DFT results

[HSE06@PBE] zinc-blende ZnO, (110) surface plane, 8.2 Å film: electron affinity = 4.68 eV; vs experiment: ZnO (P63mc): electron affinity = 4.42 eV (photoemission ionisation energy minus band gap)
[LDA] L21 MnNi2Sb, (110) surface plane, 8.3 Å film: mean distance to the nearest neighbour = 2.461 Å, distance between the film's outermost nuclei = 7.189 Å, shortest distance between two atoms = 2.432 Å
[PBE+D3(BJ)] Ga4TeSSe2 [No. 156], Sb replacing S, 1 in 4: lattice constant a = 3.861 Å, lattice constant c = 15.67 Å, mean distance from the doped site to its 3 nearest neighbours = 2.604 Å, change in volume per atom = 1.196 %
[PBE0@PBE] Ga2AlSb3 [No. 44], (010) surface plane, 19.5 Å film: ionization energy = 5.23 eV
[PBE] Al2NP [No. 156]: lattice constant a = 3.487 Å, lattice constant c = 5.791 Å, density = 2.694 g/cm³, mean distance to the nearest neighbour = 2.037 Å, shortest distance between two atoms = 1.909 Å
[PBE] Hf2Ti2VN5 [No. 107]: density of states within about 0.4 eV of the Fermi level = 0.484 states/eV per atom
[PBE] PdAu2 [No. 139]: lattice constant a = 2.950 Å, lattice constant c = 11.86 Å, density = 16.10 g/cm³, mean distance to the nearest neighbour = 2.840 Å, shortest distance between two atoms = 2.840 Å
[RPBE+D3] zinc telluride [No. 186], neutral Zn vacancy (site 2 of 2), 32-atom cell, Te-rich (remark: doubtful: it includes the strain energy of another functional's geometry): formation energy = 1.02 eV
[TPSS] TiSiN2O [No. 9]: theoretical smallest direct gap = 2.595 eV
[LDA] MoSTe [No. 186]: volume = 20.3 Å³ per atom
[LDA] beta-NaFeO2-type zinc germanium dinitride, (100) surface plane, 10.9 Å film (remark: doubtful: it includes the strain energy of another functional's geometry): surface energy = 2.07 J/m²
[LAK] Sn4As3 [No. 166], neutral Sn interstitial, 28-atom cell (remark: doubtful): density of states within about 0.4 eV of the Fermi level = 0.253 states/eV per atom
[PBEsol] cristobalite-type BPO4 [I-4], neutral B-on-P antisite, 30-atom cell: theoretical widest gap near the Fermi level = 6.267 eV, theoretical gap between filled and empty levels = 0.908 eV
[LDA] Li4NI [No. 166], neutral I vacancy, 24-atom cell (remark: doubtful): net spin moment of the cell = 0.110 μB, largest spin moment on one atom = 0.014 μB
[PBE] monoclinic silver orthovanadate: electron effective mass = 1.29 electron masses
[SevenNet-0+D3(BJ) (machine-learned potential)] Na2Li4CdCl8 [No. 139] (remark: doubtful: the cell and its end members may not have kept one structure): energy of mixing from Na6CdCl8 and Li6CdCl8 in the Fm-3m structure = 27.64 meV/atom